Computed values

| Crystal | Space group | Case | expt. | Functional | Result |
|---|---|---|---|---|---|
| CdI2-type SiS<sub>2</sub> | P-3m1, trigonal | uniaxial strain ε = +1% along [11-20] | unstrained SiS2 (Ibam): density 2020 kg/m³ (298 K) | r2SCAN+D3(BJ) | a-axis length 3.275 Å; cell length c 5.830 Å; density ρ 2.810 g/cm^3; average nearest-neighbor distance 2.293 Å; shortest Si–neighbor distance in the first coordination shell 2.293 Å; longest Si bond length in the first coordination shell 2.309 Å |
| rock-salt RbCl | Fm-3m | - | a = 6.592 Å (X-ray powder diffraction), density 2.799 g/cm³ (298 K) | r2SCAN | a-axis length 6.611 Å; density ρ 2.779 g/cm^3; average nearest-neighbor distance 3.306 Å; minimum pair distance r<sub>min</sub> around Rb sites 3.306 Å |
| Sc<sub>2</sub>AlN<sub>3</sub> | Immm, orthorhombic | under 4 GPa pressure | - | PBEsol | a-axis length 3.042 Å; lattice constant b 4.384 Å; cell length c 9.096 Å; density ρ 4.350 g/cm^3; average nearest-neighbor distance 2.114 Å; shortest N–neighbor distance in the first coordination shell 2.081 Å |
| HfZr<sub>4</sub>Se<sub>10</sub> | P-3m1, trigonal | uniaxial strain ε = +2% along [11-20] | - | r2SCAN+rVV10 | a-axis length 3.790 Å; cell length c 30.81 Å; density ρ 5.710 g/cm^3; average nearest-neighbor distance 2.682 Å; shortest Se–neighbor distance in the first coordination shell 2.670 Å; longest Se bond length in the first coordination shell 2.702 Å |
| LiScPt | P21/m | - | - | r2SCAN | a-axis length 4.239 Å; lattice constant b 5.157 Å; cell length c 5.125 Å; density ρ 8.044 g/cm^3; average nearest-neighbor distance 2.665 Å; avg. distance from Li to its 12 NNs 2.868 Å |
| BeZn<sub>4</sub>S<sub>5</sub> | I-4m2, tetragonal | (001)-plane biaxial strain: +1.2% | - | r2SCAN | a-axis length 3.771 Å; cell length c 26.27 Å; density ρ 3.830 g/cm^3; average nearest-neighbor distance 2.284 Å; shortest Be–neighbor distance in the first coordination shell 2.185 Å; longest Be bond length in the first coordination shell 2.185 Å |
| Zr<sub>2</sub>Sn<sub>2</sub>PtS<sub>10</sub> | P-3m1, trigonal | under 0.5 GPa pressure | - | r2SCAN+D3(BJ) | a-axis length 3.630 Å; cell length c 28.38 Å; density ρ 4.797 g/cm^3; average nearest-neighbor distance 2.526 Å; shortest Sn–neighbor distance in the first coordination shell 2.559 Å; longest Sn bond length in the first coordination shell 2.560 Å |
| SrPt<sub>2</sub>ZnIn | I-4m2, tetragonal | - | - | r2SCAN | a-axis length 4.272 Å; cell length c 11.72 Å; density ρ 10.21 g/cm^3; average nearest-neighbor distance 2.786 Å |
| Ca<sub>2</sub>Zn<sub>2</sub>SiGe | P-6m2, hexagonal | - | - | PBEsol | a-axis length 4.214 Å; cell length c 8.064 Å; density ρ 4.173 g/cm^3; average nearest-neighbor distance 2.672 Å |
| HfMoN | P4/nmm | - | - | r2SCAN | a-axis length 3.180 Å; cell length c 7.799 Å; density ρ 12.15 g/cm^3; average nearest-neighbor distance 2.229 Å |
| Y<sub>2</sub>Ag<sub>2</sub>Te | Amm2, orthorhombic | - | - | PBEsol | a-axis length 7.315 Å; lattice constant b 4.487 Å; cell length c 7.779 Å; density ρ 6.778 g/cm^3; average nearest-neighbor distance 2.934 Å; avg. distance from Ag to its 3 NNs 2.592 Å |
| Co<sub>2</sub>RhNi<sub>3</sub>Mg<sub>6</sub> | Immm, orthorhombic | (001)-plane biaxial strain: -1% | - | r2SCAN | a-axis length 4.222 Å; lattice constant b 5.972 Å; cell length c 12.87 Å; density ρ 5.553 g/cm^3; average nearest-neighbor distance 2.581 Å; shortest Mg–neighbor distance in the first coordination shell 2.572 Å |
| VTe<sub>2</sub> | P-6m2, hexagonal | (0001)-plane biaxial strain: +2% | - | r2SCAN+rVV10 | a-axis length 3.676 Å; cell length c 21.23 Å; density ρ 6.136 g/cm^3; average nearest-neighbor distance 2.725 Å; shortest V–neighbor distance in the first coordination shell 2.725 Å; longest V bond length in the first coordination shell 2.727 Å |
| Sc4AsSb2Bi | P2/m | - | - | r2SCAN | a-axis length 7.113 Å; lattice constant b 4.099 Å; cell length c 7.146 Å; density ρ 5.972 g/cm^3; average nearest-neighbor distance 2.864 Å; interaxial angle β in the conventional cell 109.3 deg |
| Hf2SiO | P63/mmc | +1% biaxial strain in the (0001) plane | - | r2SCAN | a-axis length 3.059 Å; cell length c 14.46 Å; density ρ 11.37 g/cm^3; average nearest-neighbor distance 2.424 Å; shortest Si–neighbor distance in the first coordination shell 2.760 Å; longest Si bond length in the first coordination shell 3.059 Å |
| 2H-CrS<sub>2</sub> | P6<sub>3</sub>/mmc, hexagonal | - | - | rVV10 | a-axis length 3.082 Å; cell length c 12.26 Å; density ρ 3.825 g/cm^3; average nearest-neighbor distance 2.312 Å; avg. distance from S to its 3 NNs 2.312 Å |
| K<sub>2</sub>HgCl<sub>4</sub> | C2/m, monoclinic | - | - | r2SCAN | a-axis length 14.11 Å; lattice constant b 4.190 Å; cell length c 8.018 Å; density ρ 3.417 g/cm^3; average nearest-neighbor distance 2.761 Å; interaxial angle β in the conventional cell 120.4 deg |
| Sb<sub>2</sub>Se<sub>2</sub>Te | R-3m, rhombohedral | uniaxial strain ε = -3% along [11-20] | unstrained Sb2Se2Te (tetradymite type, R-3m): a = 4.115 Å | r2SCAN+D3(BJ) | a-axis length 4.108 Å; cell length c 29.83 Å; density ρ 6.168 g/cm^3; average nearest-neighbor distance 2.851 Å; shortest Sb–neighbor distance in the first coordination shell 2.782 Å; longest Sb bond length in the first coordination shell 3.138 Å |
| Sr<sub>2</sub>SeH<sub>2</sub> | I4/mmm, tetragonal | - | - | HSE06 | a-axis length 3.962 Å; cell length c 12.91 Å; density ρ 4.198 g/cm^3; average nearest-neighbor distance 2.624 Å |
| TiV<sub>2</sub>C<sub>2</sub> | Immm, orthorhombic | - | - | r2SCAN | a-axis length 2.997 Å; lattice constant b 4.008 Å; cell length c 9.201 Å; density ρ 5.222 g/cm^3; average nearest-neighbor distance 2.034 Å |
| Sr<sub>2</sub>NBr | R-3m, rhombohedral | - | a = 3.932, c = 21.838 Å (diffraction) | PBEsol | a-axis length 3.892 Å; cell length c 21.83 Å; density ρ 4.681 g/cm^3; average nearest-neighbor distance 2.764 Å; avg. distance from Sr to its 3 NNs 2.611 Å |
| Ag<sub>2</sub>HgSnS<sub>2</sub>Se<sub>2</sub> | Fmm2, orthorhombic | - | - | r2SCAN | a-axis length 8.227 Å; lattice constant b 8.457 Å; cell length c 12.14 Å; density ρ 5.954 g/cm^3; average nearest-neighbor distance 2.511 Å; avg. distance from Se to its 4 NNs 2.638 Å |
| LiTaRuSn | F-43m, cubic | - | - | r2SCAN | a-axis length 6.297 Å; density ρ 10.84 g/cm^3; average nearest-neighbor distance 2.727 Å |
| SnCSi | Imm2, orthorhombic | - | - | r2SCAN | a-axis length 3.524 Å; lattice constant b 3.692 Å; cell length c 15.81 Å; density ρ 5.128 g/cm^3; average nearest-neighbor distance 2.150 Å; shortest C–neighbor distance in the first coordination shell 2.015 Å |
| Mg2Cd4S3Se3 | P3m1 | at 3 GPa | - | r2SCAN | a-axis length 4.138 Å; cell length c 20.19 Å; density ρ 4.612 g/cm^3; average nearest-neighbor distance 2.503 Å; shortest Mg–neighbor distance in the first coordination shell 2.414 Å; longest Mg bond length in the first coordination shell 2.536 Å |
| Hf<sub>2</sub>NbN<sub>3</sub> | Immm, orthorhombic | - | - | r2SCAN | a-axis length 3.169 Å; lattice constant b 4.472 Å; cell length c 9.607 Å; density ρ 12.00 g/cm^3; average nearest-neighbor distance 2.225 Å |
| TiTaAl<sub>2</sub> | P2/m, monoclinic | - | - | r2SCAN | a-axis length 5.018 Å; lattice constant b 2.846 Å; cell length c 5.061 Å; density ρ 6.991 g/cm^3; average nearest-neighbor distance 2.829 Å; interaxial angle β in the conventional cell 111.7 deg |
| PbGeTeO<sub>6</sub> | P312, trigonal | - | a = 5.089, c = 5.449 Å (powder, X-ray diffraction) | r2SCAN | a-axis length 5.102 Å; cell length c 5.481 Å; density ρ 6.767 g/cm^3; average nearest-neighbor distance 1.982 Å |
| Sn<sub>3</sub>Si<sub>2</sub> | Imm2, orthorhombic | uniaxial strain ε = +0.5% along [010] | - | r2SCAN | a-axis length 4.300 Å; lattice constant b 4.349 Å; cell length c 30.70 Å; density ρ 4.769 g/cm^3; average nearest-neighbor distance 2.607 Å; shortest Si–neighbor distance in the first coordination shell 2.477 Å |
| FrLuSe<sub>2</sub> | R-3m, rhombohedral | (10-10)-plane biaxial strain: +1.6% | - | r2SCAN | a-axis length 4.162 Å; cell length c 25.90 Å; density ρ 7.038 g/cm^3; average nearest-neighbor distance 3.054 Å; shortest Lu–neighbor distance in the first coordination shell 2.842 Å; longest Lu bond length in the first coordination shell 2.868 Å |
| Hf2Zr2S3Se5 | P3m1 | +3% biaxial strain in the (0001) plane | - | r2SCAN+D3(BJ) | a-axis length 3.835 Å; cell length c 23.93 Å; density ρ 5.613 g/cm^3; average nearest-neighbor distance 2.640 Å; shortest Hf–neighbor distance in the first coordination shell 2.574 Å; longest Hf bond length in the first coordination shell 2.699 Å |
| CsAg2Cl3 | Immm | - | - | HSE06 | a-axis length 4.512 Å; lattice constant b 5.700 Å; cell length c 13.67 Å; density ρ 4.298 g/cm^3; average nearest-neighbor distance 2.789 Å |